DFT results

[PBEsol] ordered In0.5Al0.5P0.5As0.5 in R3m, (0001) in-plane biaxial strain of -0.5%: volume = 23.9 Å³/atom
[PET-MAD-S 1.6 (machine-learned potential)] LaAg2In in Fm-3m, -1.5% biaxial strain in the (110) plane: volume = 23.2 Å³/atom [observed: unstrained LaAg2In (Fm-3m): volume 22.90 Å³/atom (diffraction)]